## NaH in P63/mmc
SevenNet-l3i5 (machine-learned potential) results
atomic volume: 14 Å^3/atom
observed: NaH (Fm-3m): volume = 14.53 Å³/atom (diffraction)